Simulation summary

compound	space group	system	method	volume [Å3/atom]	measured
trigonal As<sub>2</sub>HfSn<sub>2</sub>Zr<sub>3</sub>	P3m1, trigonal	-	SevenNet-0 (machine-learned potential)	22.4	-
orthorhombic AgAl<sub>8</sub>Ir<sub>2</sub>Ni<sub>2</sub>Rh<sub>3</sub>	Amm2, orthorhombic	-	DFT (PBEsol)	13.2	-
monoclinic C<sub>3</sub>FN	P2<sub>1</sub>/m, monoclinic	pressure: 3 GPa	r2SCAN+D3(BJ)	12.2	-
trigonal CN<sub>3</sub>Nb<sub>3</sub>Ti	P3m1, trigonal	-	r2SCAN meta-GGA	10.7	-
orthorhombic Ge<sub>5</sub>Hg<sub>6</sub>In<sub>2</sub>Sn<sub>3</sub>Sr<sub>4</sub>	Fmm2, orthorhombic	-	HISS	26.2	-
tetragonal yttrium niobate	I4<sub>1</sub>/a, tetragonal	pressure: 2 GPa	DFT (PBEsol)	11.9	YNbO4 (C2/c) at ambient pressure: volume 12.22 Å³/atom (diffraction)
tetragonal AlRh<sub>4</sub>Sc<sub>2</sub>Tl	P4/mmm, tetragonal	-	DFT (PBEsol)	15.5	-
tetragonal Pb<sub>2</sub>SSnTe<sub>2</sub>	I4/mmm, tetragonal	pressure: 3 GPa	PET-MAD-S 1.6 (machine-learned potential)	30.0	-